Computed values

1. AgPd3S4 (space group P4_2/m): r²SCAN net magnetization 0.00 μ_B/atom
2. Th3AsN3 (space group R3m): derived from a search for surface states (r2SCAN) semi-local surface gap normalised to the bulk value, E_g,surf/E_g,bulk 89 %
3. Nb5Ru (space group Cmmm), (111) surface: r²SCAN surface formation energy 2.71 J m⁻²
4. Ti2VC3 (space group P-3m1), (01-12) surface: r²SCAN surface formation energy 1.54 J m⁻²
5. 2H-BaCoO3 (space group P6_3/mmc): r2SCAN+rVV10 (remark: the magnetic order is undecided) largest local moment 0.76 μ_B, saturation magnetization 0.18 T, absolute value of the spin polarization at E_F 100 %, FM stabilisation energy against the most favourable competing order 3 meV per magnetic atom; vs observed: ordered moment = 0.53 μB (hexagonal, chains of face-sharing CoO6 octahedra, for Co, neutron powder diffraction)
6. EuMg2Ag (space group Cmcm), (112) surface: r²SCAN surface formation energy 0.79 J m⁻²
7. Ir8C (space group Fm-3m), no spin: r²SCAN V/N 13.5 Å^3/atom
8. CuInSeS (space group I2_12_12_1): the study of doping limits (r2SCAN+rVV10, against HSE06's band edges) n-type doping limit below the conduction band minimum -0.143 eV, Fermi-level limit for hole doping, measured upward from the top of the valence band -0.19 eV
9. Nb5GaSb2 (space group I4/mcm), (211) surface: r²SCAN surface formation energy 1.78 J m⁻²
10. YRhO3 (space group Pnma), (201) surface: r2SCAN+rVV10 surface formation energy 2.14 J m⁻²
11. MgZrO3 (space group R-3): r2SCAN+rVV10 enthalpy of formation -3.41 eV per atom
12. spinel Mg2GeO4, (211) surface: r2SCAN+rVV10 surface formation energy 2.12 J m⁻²